First-principles data

| Formula | Space group | Case | Theory | Remark | Result | expt. |
|---|---|---|---|---|---|---|
| tetragonal Mn3Co4Ge | I4/mmm | - | DFT-r2SCAN | - | highest magnetic moment on any atom 3.09 μ_B; Js 1.65 T; magnitude of the spin polarisation P at the Fermi energy 91 %; energy by which FM order is favored over the best competing order 105 meV per magnetic atom | - |
| tetragonal Ag2ZnIn7 | I4/mmm | - | DFT-r2SCAN | - | G-modulus 10 GPa; elastic modulus 27 GPa | - |
| trigonal La3Ga3Al2SnO14 | P321 | - | DFT-HSE06 | - | calculated direct band gap 5.65 eV | - |
| orthorhombic IrPt3Cu4As | Amm2 | - | DFT-r2SCAN | - | V/N 14 Å³ per atom | - |
| monoclinic Ge3TeSe2 | C2/m | - | r2SCAN+rVV10 | - | G-modulus 19 GPa; elastic modulus 47 GPa | - |
| La3Co2NbO9 | P21/c | - | r2SCAN+U | - | formation enthalpy -3.0 eV/atom | - |
| LiCrSb4O8 | P-4b2 | gap: HSE06, wavelength: 193, period: 100, width: 30, height: 150 | r2SCAN with the gap of HSE06, with independent particles | - | refractive index n of the film at 193 nm 2.41; imaginary part of the film's refractive index at 193 nm 1.13 | - |
| cubic Mg8Pd9Sn8 | F-43m | - | DFT-r2SCAN | - | polarization contrast in reflectance at 633 nm 0 points | - |
| trigonal Cs3Sb2Br9 | P-3m1 | - | r2SCAN+rVV10 | - | V/N 37 Å³ per atom | volume 37.80 Å³/atom (diffraction) |
| tetragonal MgBe3Te4 | I-42m | - | DFT-r2SCAN | - | V/N 25 Å³ per atom | - |
| tetragonal KBaYWO6(110) slab | P4_2/mmc | - | r2SCAN+rVV10 | - | surface energy γ 1.2 J m⁻² | - |
| Ni2SiO4 spinel | - | temperature: 300, grain: 20 | r2SCAN+U | without scattering by spins | lattice thermal conductivity along the most conductive direction at 300 K (BTE, r2SCAN+U) 28.06 W m⁻¹ K⁻¹; average lattice thermal conductivity of the isotopically pure crystal at 300 K (BTE, r2SCAN+U) 28.81 W m⁻¹ K⁻¹; lattice thermal conductivity along the a axis at 300 K from the Boltzmann transport equation with r2SCAN+U 28.06 W m⁻¹ K⁻¹; κ_lat,b (300 K, BTE, r²SCAN+U) 28.06 W m⁻¹ K⁻¹; lattice thermal conductivity along the c axis at 300 K (BTE, r2SCAN+U) 28.06 W m⁻¹ K⁻¹ | - |
| trigonal BaZn2P2 | P-3m1 | - | DFT-r2SCAN | - | ρ 4.97 g/cc; cohesive energy (E_coh) 3.15 eV/atom | - |
| hexagonal GeSiBr | P6_3/mmc | temperature: 300, bands: hse06, carriers: electrons, doping: 19 | AMSET (r2SCAN's bands fitted to HSE06's, with spin-orbit coupling) | - | n-type Seebeck coefficient S (10¹⁹ cm⁻³, 300 K, AMSET) -185 μV/K; maximum n-type power factor at 300 K (AMSET) 16.3 μW/(cm K²); n-type PF_max at 300 K (AMSET, best axis) 24.4 μW/(cm K²); n-type power factor anisotropy at 300 K (AMSET, best-axis peak over worst-axis value at the same doping) 256.9; ZT at optimal n-type doping (T = 300 K, assumed κL) 0.41 | - |
| monoclinic NaVO3 | Cc | - | DFT-r2SCAN | - | high-frequency dielectric constant ε∞ (r2SCAN) 5.12 | - |
| SrBeSiO(BO3)2 | R3 | - | DFT-r2SCAN | without LO-TO splitting | maximum zone-center phonon frequency (no LO-TO splitting) 1360 cm-1 | - |